First-principles data

Within PBEsol+DMFT, PdCuTe4 [P2/m] is found to have a calculated E_gap of 0.0 eV. Within DFT (r2SCAN), CrTi2HfC2N2 [No. 8] (4 + 4 superlattice) is found to have a calculated E_gap of 0.0 eV. Within HSEsol, Ca2Pd2Ga [No. 43] is found to have a calculated E_gap of 0.0 eV. A two-dimensional crystal of PbSnSe2 (two layers, turned 180°, Pb over Sn) was studied in DFT-LDA, where its calculated E_gap equals 0.0 eV. RuNiPt4 [No. 38] was studied in PBEsol+DMFT, where its calculated E_gap equals 0.0 eV. Within hybrid DFT (HSE06), YbNiPtAs2 [No. 67] (1 + 1 superlattice) is found to have a calculated E_gap of 0.0 eV. In experiments on GeO2 (amorphous), the optical gap is 5.63 eV. Within PBE0@PBE, GeO2 [I41/amd] is found to have a calculated E_gap of 4.9 eV. In experiments on Au (Fm-3m), the band gap is 0 eV (a metal, no gap). Within HISS, hcp Au [P63/mmc] is found to have a calculated E_gap of 0.0 eV. Within r2SCAN+D4, LiBS2 [No. 122] is found to have a calculated E_gap of 2.7 eV. Yb2PdPtSb2 [No. 115] (1 + 1 superlattice) was studied in HISS, where its calculated E_gap equals 0.0 eV. Ti2Ni [No. 139] was studied in EV93, where its calculated E_gap equals 0.0 eV. Experiment gives Co (Fm-3m) a band gap of 0 eV (A1, metallic, no gap). Co [Fm-3m] was studied in HSEsol, where its calculated E_gap equals 0.0 eV.